Calculated properties

With hybrid DFT (HSE06), we obtain for Lu (lutetium) in No. 194 (under uniaxial strain of +0.75% in the [11-20] direction) (remark: without LO-TO splitting) a highest zone-center phonon frequency of 124 cm⁻¹.
Calculations on In3CuRh in No. 107 with PET-OMat-S (machine-learned potential) yield an elastic constant C11 of 86.21 GPa, an elastic constant C12 of 60.01 GPa, an elastic constant C13 of 61.69 GPa, an elastic constant C33 of 95.76 GPa and an elastic constant C44 of -368.7 GPa.
With r2SCAN+D3(BJ), we obtain for SiSe2 (silicon diselenide) in No. 122 a volume of 25.4 Å³ per atom. Experimentally, SiSe2 (Ibam) has a volume of 28.25 Å³/atom (diffraction).
Calculations on HfZrGa2 in C2 (-4.5% biaxial strain in the (100) plane, other dimensions held) with DFT (PBEsol) yield a density of states within about 0.4 eV of the Fermi level of 0.580 states/eV per atom, an energy relative to the unstrained cell of 82.03 meV/atom and a mean in-plane stress, positive in tension of -17.21 GPa.
With PET-OMat-S (machine-learned potential), we obtain for Sr3CuRuO6 in C2/c a volume of 14.1 Å³ per atom.
Calculations on Al3PdPt2Hf3 in No. 189 with DFT (r2SCAN) yield a volume of 17.4 Å³ per atom.
Calculations on Ni2Pt7 in No. 162 (spin-unpolarized) with DFT (PBEsol) yield a density of states within about 0.4 eV of the Fermi level of 1.735 states/eV per atom and an energy relative to the ferromagnetic start of 51.00 meV per Ni atom.
With DFT (r2SCAN), we obtain for InAlPt in No. 129 (under uniaxial strain of +1.5% in the [100] direction) a lattice constant c of 6.219 Å, a density of 9.554 g/cm³, a mean distance to the nearest neighbour of 2.625 Å, a shortest distance from Al to its first shell of neighbours of 2.540 Å, a longest distance from Al to its first shell of neighbours of 2.561 Å and a mean transverse strain of -0.532 %.
With DFT (PBEsol), we obtain for Pb3O4 (lead(II,IV) oxide) in No. 55 (under biaxial strain of +1% in the (001) plane, other dimensions fixed) a mean electron effective mass of 0.57 electron masses.
With vdW-DF3-opt1, we obtain for ZnW8 in No. 139 a density of states within about 0.2 eV of the Fermi level of 0.732 states/eV per atom.
Calculations on RuO4 (ruthenium(VIII) oxide) in No. 15 (under uniaxial strain of +0.75% in the [100] direction) with rev-vdW-DF2 yield an onset of strong absorption (10 per μm) of 2.553 eV, a reflectance at 589 nm of 26.01 %, a refractive index at 589 nm of 3.082, an extinction coefficient at 589 nm of 0.000, a refractive index at 193 nm of 1.770 and an extinction coefficient at 193 nm of 0.783.
Calculations on HfTiAu2 in C2/m (+3.6% uniaxial strain along [100]) with DFT (r2SCAN) yield a net magnetic moment of 0.41 μB per atom.